Computed values

Within r2SCAN+rVV10, Li1 P4 Pa7 S12 (space group P1) is found to have an atomic volume of 23.3 Å³/atom.
Within r2SCAN, orthorhombic CaHfO3 (space group Pnma) is found to have an atomic volume of 12.7 Å³/atom.
Ir4ZnB3 (space group Pmmm) was studied in PBEsol, where its atomic volume equals 11.7 Å³/atom.
Ba1 Cu1 Sb1 Se3 (space group Cc) was studied in HSE06, where its atomic volume equals 26.6 Å³/atom.
B3 H4 N3 Si1 (space group P21/c) was studied in r2SCAN+rVV10, where its atomic volume equals 10.6 Å³/atom.
CaIrB (space group P-6m2) was studied in r2SCAN, where its atomic volume equals 16.8 Å³/atom.
Within HSE06+D3, wurtzite GaSb is found to have an atomic volume of 27.6 Å³/atom.
Ca1 Ge1 Hg1 O4 (space group Cmcm) was studied in r2SCAN, where its atomic volume equals 13.9 Å³/atom.
Within r2SCAN+D4, TaTe4I (space group P-1) is found to have an atomic volume of 33.3 Å³/atom.
Within r2SCAN, O6 Sr3 W1 (space group P21/c) is found to have an atomic volume of 14.8 Å³/atom.
Na2 O6 Ti1 W1 (space group P31c) was studied in HSE06, where its atomic volume equals 12.4 Å³/atom.
Within r2SCAN+rVV10, Li3TaO4 (space group C2/m) is found to have an atomic volume of 10.6 Å³/atom. In experiments on Li3TaO4 (C2/c), the volume is 9.43 Å³/atom (293 K, diffraction).
Within r2SCAN, Cu1 Mo3 Te4 (space group P-1) is found to have an atomic volume of 23.6 Å³/atom.
Ge1 V1 Zr1 (space group I4/mmm) was studied in r2SCAN, where its atomic volume equals 17.1 Å³/atom.
KSr3BiO6 (space group R-3c) was studied in r2SCAN, where its atomic volume equals 16.0 Å³/atom.
Within r2SCAN+rVV10, CrGeTe3 (space group R-3) is found to have an atomic volume of 28.3 Å³/atom. Measurements on it find a volume of 27.36 Å³/atom (270 K, diffraction).
Within rev-vdW-DF2, SrCaN (space group R3m) is found to have an atomic volume of 25.9 Å³/atom.
Re2 S3 Se1 (space group P-1) was studied in r2SCAN, where its atomic volume equals 20.2 Å³/atom.
Within r2SCAN, C1 Fe3 Nb3 (space group Fd-3m) is found to have an atomic volume of 13.6 Å³/atom.
Within r2SCAN, Be1 Co1 Ni1 Si1 (space group P4/nmm) is found to have an atomic volume of 9.7 Å³/atom.
I1 Nb1 O2 (space group Ama2) was studied in vdW-DF-cx, where its atomic volume equals 19.1 Å³/atom.
Cd1 Cr2 Hg1 O8 (space group C2/m) was studied in r2SCAN+rVV10, where its atomic volume equals 14.3 Å³/atom.
Within HSE06+D3, As1 Cs1 Sr1 (space group Pnma) is found to have an atomic volume of 35.2 Å³/atom.
Ag1 Lu1 S2 (space group I41md) was studied in r2SCAN, where its atomic volume equals 21.0 Å³/atom.